First-principles data

Task: estimate the DFT-PBEsol result for Al4Sb3As in R-3m, rhombohedral (external pressure of 4.5 GPa).
Answer: lowest zone-center optical phonon frequency (negative if imaginary) 68.19 cm⁻¹

Q: What does DFT-PBEsol give for In2NP in Pmc21?
A: The ΔEf is -0.01 eV per atom.

Q: What does DFT (LDA) give for Au2V in I4/mmm, tetragonal (remark: not the ground state)?
A: The volume per atom is 15.5 Å3/atom.
Measurements on Au2V (Cmcm) find a volume of 15.93 Å³/atom (diffraction).

Q: What does MACE-MPA-0 (machine-learned potential) give for ZrTiPd in P4/nmm?
A: The bulk modulus is 123 GPa.

Q: What does SevenNet-l3i5 (machine-learned potential) give for La3CoSn in Pm-3m (+1.6% biaxial strain in the (111) plane, other dimensions held)?
A: The strain energy is 4.800 meV/atom and the mean in-plane stress (negative in compression) is 1.497 GPa.

Q: What does SOGGA11 give for BiZnO2I in I4mm, tetragonal (remark: doubtful: it relaxed to a cell whose proportions differ from the given one's by over 8%)?
A: The volume per atom is 24.9 Å3/atom.

Task: estimate the PET-OMat-S (machine-learned potential) result for Hg3BeTe2S2 in Cmm2, orthorhombic (remark: doubtful: the cell and its end members may not have kept one structure).
Answer: enthalpy of mixing ΔH_mix from the P-43m end members BeHg3Te4 and BeHg3S4 21.49 meV/atom

Task: estimate the r2SCAN+D3(BJ) result for NaAg2InCl6 in R3.
Answer: ΔEf -1.27 eV per atom

Task: estimate the DFT-PBEsol result for germylrubidium in R3m, rhombohedral.
Answer: lowest zone-center optical phonon frequency (negative if imaginary) 48.99 cm⁻¹

Q: What does PET-MAD-S 1.6 (machine-learned potential) give for Mg2Zn2SeTe3 in R3m, rhombohedral?
A: The lowest zone-center optical phonon frequency (negative if imaginary) is 31.99 cm⁻¹.

Q: What does PET-OMat-S (machine-learned potential) give for Ga3Ni2V in P4/mmm, tetragonal?
A: The volume per atom is 13.0 Å3/atom.

Q: What does PET-MAD-S 1.6 (machine-learned potential) give for Ga2IrRu in P4/mmm, tetragonal?
A: The lowest zone-center optical phonon frequency (negative if imaginary) is 101.4 cm⁻¹.

Q: What does MACE-MPA-0+D3(BJ) (machine-learned potential) give for SrBaC2O6 in P2_1/m, monoclinic?
A: The ΔEf is -2.49 eV per atom.

Q: What does PBE0 give for Cd2Sn2As2BiSb in C2 (-1.2% uniaxial strain along [100])?
A: The volume per atom is 31.9 Å3/atom.

Q: What does DFT-PBEsol give for AlCo2Ga in Fm-3m?
A: The computed band gap Eg is 0.00 eV.

Q: What does DFT-PBEsol give for Al5PSb4 in R3m, rhombohedral (remark: doubtful: the gap is so narrow that the bands may be inverted)?
A: The effective mass of electrons is 0.14 m0.

Q: What does DFT-r2SCAN give for Sn2Ge2SSe3 in R3m, rhombohedral (+1.5% [11-20] uniaxial strain) (remark: without LO-TO splitting)?
A: The highest Γ-point phonon frequency is 237 cm⁻¹.

Task: estimate the DFT-r2SCAN result for BAl2P2As in P3m1, trigonal.
Answer: D_calc 3.043 g/cc, average nearest-neighbor distance 2.225 Å, a 3.704 Å, c-axis lattice parameter 9.258 Å and average distance from the B site to its 4 nearest neighbors 2.186 Å

Q: What does PET-OMat-S (machine-learned potential) give for InRu2Hf in P4/mmm, tetragonal?
A: The G_VRH is 82.66 GPa, the E_Hill is 215.2 GPa, the C11 is 273.2 GPa, the C12 is 135.8 GPa, the C13 is 128.9 GPa and the C33 is 296.0 GPa.

Task: estimate the DFT-r2SCAN result for Al2GaBN4 in I-42m, tetragonal ((001) biaxial strain, ε = -1%) (remark: without LO-TO splitting).
Answer: highest Γ-point phonon frequency 815 cm⁻¹

Task: estimate the r2SCAN+rVV10 result for Sn2Sc2Se5 in P-3m1 (remark: without LO-TO splitting).
Answer: highest Γ-point phonon frequency 268 cm⁻¹

Q: What does DFT-PBEsol give for GaW in Cmcm, orthorhombic?
A: The ΔEf is 0.21 eV per atom.

Task: estimate the SevenNet-l3i5 (machine-learned potential) result for Al2BiLaO6 in R3, rhombohedral (remark: without LO-TO splitting).
Answer: highest Γ-point phonon frequency 706 cm⁻¹

Task: estimate the DFT-PBEsol result for Mg2Y in Fd-3m (remark: without LO-TO splitting).
Answer: highest Γ-point phonon frequency 341 cm⁻¹